r2SCAN with spin–orbit coupling gives Ac2HgF8 [C2/m] a r2SCAN band gap with spin-orbit coupling of 3.93 eV.
r2SCAN with spin–orbit coupling gives Ba2TeO5 [No. 15] a r2SCAN band gap with spin-orbit coupling of 3.29 eV.
r2SCAN with spin–orbit coupling predicts that Ca2TeSe [No. 123] has a r2SCAN band gap with spin-orbit coupling of 1.89 eV.
r2SCAN with spin–orbit coupling predicts that P2S3 [No. 14] has a r2SCAN band gap with spin-orbit coupling of 2.45 eV.
r2SCAN with spin–orbit coupling predicts that NaZn2AlTe4 [No. 121] has a r2SCAN band gap with spin-orbit coupling of 1.53 eV.
r2SCAN with spin–orbit coupling predicts that C18H26N2O14S2 [No. 2] has a r2SCAN band gap with spin-orbit coupling of 3.31 eV.
r2SCAN with spin–orbit coupling gives Zn2In2O5 [No. 160] a r2SCAN band gap with spin-orbit coupling of 1.29 eV. Experimentally, Zn2In2O5 (phase not stated) has a band gap of 2.9 eV (3.6e+20 carriers per cm³).
r2SCAN with spin–orbit coupling predicts that CsRbSnI4 [No. 107] has a r2SCAN band gap with spin-orbit coupling of 0.74 eV.
r2SCAN with spin–orbit coupling predicts that MgCdSn2As4 [No. 82] has a r2SCAN band gap with spin-orbit coupling of 0.49 eV.
r2SCAN with spin–orbit coupling predicts that CsCaBiCl6 [No. 149] has a r2SCAN band gap with spin-orbit coupling of 3.35 eV.
r2SCAN with spin–orbit coupling predicts that NaLi2TlI4 [No. 121] has a r2SCAN band gap with spin-orbit coupling of 3.00 eV.
r2SCAN with spin–orbit coupling predicts that RbBiGeO4 [No. 11] has a r2SCAN band gap with spin-orbit coupling of 3.40 eV.
r2SCAN with spin–orbit coupling predicts that AgSbP2S6 [No. 2] has a r2SCAN band gap with spin-orbit coupling of 1.34 eV.
r2SCAN with spin–orbit coupling predicts that LiPbSbS3 [P21/m] has a r2SCAN band gap with spin-orbit coupling of 0.96 eV.
r2SCAN with spin–orbit coupling predicts that CaAl2Si2-type BaCd2As2 [No. 164] has a r2SCAN band gap with spin-orbit coupling of 0.67 eV. In the lab, BaCd2As2 (P-3m1) shows a band gap of 0.73 eV (powder, photoluminescence).
r2SCAN with spin–orbit coupling predicts that AgPS2 [No. 148] has a r2SCAN band gap with spin-orbit coupling of 2.02 eV.